* ordered Mg₀.₇₅Zn₀.₂₅O (space group P4/mmm), (110)-oriented surface, 4.2 Å film: DFT (PBEsol) calculated band gap 2.34 eV
* Zr2S2SeTe (space group Pm), sheet, 1 layer: DFT-LDA calculated band gap 0.00 eV
* CoMnNiPt, (110) slab, about 8 Å thick (on the ordered crystal's own axes), with Cu for the outermost Mn: AM05 calculated band gap 0.00 eV
* wurtzite GaP: HSE06@PBE calculated band gap 2.02 eV; vs measured: GaP (wurtzite, P63mc): band gap 2.13 eV (nanostructure, 4 K)
* β-Yb: HSE06 hybrid DFT (remark: doubtful: the step to a band edge, which was taken from another method's bands, may not hold here; 4f levels left out) calculated band gap 0.00 eV; vs measured: band gap 0 eV (a metal, no gap)
* MoRb₄SSe₃ (space group R3m): DFT (PBE) calculated band gap 0.35 eV
* cubic AsIn (space group F4̄3m), (110)-oriented surface, 8.6 Å film: HSE06 hybrid DFT calculated band gap 1.53 eV; vs measured: bulk AsIn (cubic, F-43m): band gap 0.35 eV (293 K)
* rock-salt CaO: PBE+D3(BJ) calculated band gap 3.64 eV; vs measured: band gap 6.9 eV (direct, from optical data)
* HfO₇SiY₂ (space group Cm): HSE06@PBE calculated band gap 6.37 eV
* Bi, (112̄0) slab, about 12 Å thick: DFT (PBE) calculated band gap 0.00 eV
* AsIn₃Sb₂ (space group Imm2), (010)-oriented surface, 20.3 Å film: PBE+D3(BJ) (remark: doubtful: the gap is so narrow that the bands may be crossed or inverted) calculated band gap 0.12 eV
* Al₃BN₄, nanosheet: HSE06@PBE calculated band gap 4.13 eV
* Nb₅S₂Se₂ (space group C2/m), (001)-oriented surface, 6.9 Å film: WC calculated band gap 0.00 eV
* ordered Sn₀.₂Si₀.₈C (space group R3m): GFN1-xTB (tight binding) calculated band gap 1.97 eV
* Ni₂PdSb₄ (space group C2/m): WC calculated band gap 0.00 eV
* BiSbSeTe₂ (space group C2/m), nanosheet, 1 layer: PBE+D3(BJ) calculated band gap 0.73 eV